ZnP2O6 (Cc): calculated and measured properties

Volume: calculated: PET-OMat-S (machine-learned potential) 14.11 Å³/atom; PET-OMAD-S+D3(BJ) (machine-learned potential) 12.89 Å³/atom; HSE06 13.81 Å³/atom; PBEsol 13.44 Å³/atom; r2SCAN 13.25 Å³/atom; CHGNet 0.3.0 (machine-learned potential) 14.03 Å³/atom; r2SCAN+rVV10 12.8 Å³/atom | experiment: 13.17 Å³/atom (293 K, diffraction)